- HgZnSeTe (R3m, rhombohedral), Ag at the Zn position (Ag_{Zn}), on 1 of 7 sublattice sites: HSE06 maximum spin magnetic moment on a single atom 0.150 μ_B
- PbMnCl2I2 (P2/m, monoclinic): LDA (VWN)+U maximum spin magnetic moment on a single atom 4.606 μ_B
- thiospinel zinc thiochromite: PBEsol maximum spin magnetic moment on a single atom 2.719 μ_B
- Sn2RhVTe6, sheet: r2SCAN maximum spin magnetic moment on a single atom 1.897 μ_B
- RbAgO (I4/mmm, tetragonal), Pb at the Ag position (Pb_{Ag}), on 1 of 12 sublattice sites: r2SCAN maximum spin magnetic moment on a single atom 0.195 μ_B
- NiWO4 (P2/c), (001) surface, 5.0 Å film: PBE+U maximum spin magnetic moment on a single atom 1.784 μ_B
- SnSi3O8 (Cmmm, orthorhombic), N at the O position (N_{O}) (next to 2 Si and 1 Sn), N doping level: 6.25%: LDA (remark: doubtful) maximum spin magnetic moment on a single atom 0.469 μ_B
- Zn3SiGe2N6 (C2/m, monoclinic), neutral Zn-site vacancy (V_{Zn}) (site 2 of 2), 36 atoms per supercell: PBEsol maximum spin magnetic moment on a single atom 0.001 μ_B
- Cd3CoSe4 (Amm2): PBE maximum spin magnetic moment on a single atom 2.318 μ_B
- ReAg2Cl6 (R-3, rhombohedral): rev-vdW-DF2 maximum spin magnetic moment on a single atom 2.261 μ_B
- Mg3MnO4 (C2/m, monoclinic): PBEsol maximum spin magnetic moment on a single atom 4.032 μ_B
- (110)-oriented Ca2Ti2MnO8 surface (C2/m, monoclinic), d_slab = 5.2 Å: optB88-vdW maximum spin magnetic moment on a single atom 2.655 μ_B
- LiCoF4 (P2_1/c, monoclinic), neutral F-site vacancy (V_{F}) (3-fold site), 36 atoms per supercell: PBE (remark: not the ground state) maximum spin magnetic moment on a single atom 2.903 μ_B
- (010)-oriented MgCoF4 surface (Cmmm, orthorhombic), d_slab = 13.2 Å: PBEsol+U maximum spin magnetic moment on a single atom 2.730 μ_B
- TiGaCl6 (R3, rhombohedral): HSE06 maximum spin magnetic moment on a single atom 0.806 μ_B
- CoNiF4 (Cmmm), (010) surface, 6.7 Å film: r²SCAN+rVV10 maximum spin magnetic moment on a single atom 2.787 μ_B
- sellaite (magnesium difluoride), neutral Mg-site vacancy (V_{Mg}), 24 atoms per supercell: r2SCAN (remark: doubtful: the cell, or its vacuum, may be too small for this result) maximum spin magnetic moment on a single atom 0.464 μ_B
- thortveitite-type manganese(II) pyrovanadate: PBEsol+U maximum spin magnetic moment on a single atom 4.370 μ_B; vs measured: Mn2V2O7 (alpha, triclinic, P-1): ordered moment = 5.19 μB (single crystal, for Mn, 4 K, single-crystal neutron diffraction refinement)
- (11-20)-oriented AgCrSeTe surface (R3m, rhombohedral), d_slab = 5.6 Å: PBEsol maximum spin magnetic moment on a single atom 3.437 μ_B
- Ni6MnO8 (R-3m, rhombohedral), neutral Mn-on-Ni antisite defect (Mn_{Ni}) (site 2 of 2), 30 atoms per supercell: PBEsol+U maximum spin magnetic moment on a single atom 4.424 μ_B
- CaMnAsBi (I-4m2, tetragonal), (001) biaxial strain ε∥ = +3%, ordered-cell indexing: LDA maximum spin magnetic moment on a single atom 3.546 μ_B
- (11-20)-oriented copper chromium disulfide surface (R3m, rhombohedral), d_slab = 5.2 Å: PBEsol maximum spin magnetic moment on a single atom 3.006 μ_B
- HfVO4 (Cmmm): WC maximum spin magnetic moment on a single atom 1.003 μ_B
- NiAg (P4/mmm, tetragonal): PBE maximum spin magnetic moment on a single atom 0.339 μ_B
- K6MnO4 (P63mc): r2SCAN maximum spin magnetic moment on a single atom 3.768 μ_B
- MgMnZn2Cl8, 2D sheet: HSE06 maximum spin magnetic moment on a single atom 4.498 μ_B
- Ge18Si23P (Cm, monoclinic): r²SCANh (remark: doubtful) maximum spin magnetic moment on a single atom 0.015 μ_B
- tungsten(IV) selenide (P6_3/mmc, hexagonal), neutral Se-on-W antisite defect (Se_{W}), biaxially strained by -1.2% in the (0001) plane, cell of 24 atoms: LDA maximum spin magnetic moment on a single atom 0.000 μ_B
- Ti2ZrVO8 (C222, orthorhombic): r2SCAN maximum spin magnetic moment on a single atom 0.768 μ_B
- Sr (Fm-3m), La substituting for Sr, 12.5% La: PBEsol maximum spin magnetic moment on a single atom 0.211 μ_B
- RuFe2Ni (P4/mmm, tetragonal): PBEsol maximum spin magnetic moment on a single atom 2.241 μ_B
- TiRhCl6 (C2, monoclinic), 2D sheet, 2 monolayers: LDA maximum spin magnetic moment on a single atom 0.389 μ_B